Within GGA-PBEsol, ZrTiN (space group Cmmm) is found to have a lattice parameter a of 6.948 angstrom, a lattice parameter b of 7.610 angstrom, a lattice constant c of 3.143 angstrom, a D_calc of 6.119 g/cm3, a ⟨d_NN⟩ of 2.136 angstrom and a minimum atomic pair distance r_min of 2.090 angstrom.
Within r²SCAN, a sheet of InAlSeTe (space group P3m1) (1 layer) (remark: doubtful) is found to have an ionization potential (IP) of 6.40 eV.
Within LAK, beta-silicon carbide is found to have a calculated energy gap of 2.20 eV. When it is measured, the band gap is 2.2 eV (3C, 298 K).
Heusler FeCo2Ge was studied in GGA-PBEsol, where its net magnetic moment μ equals 1.38 μ_B/atom. In experiments on it, the saturation moment per atom is 1.435 μB (full-Heusler).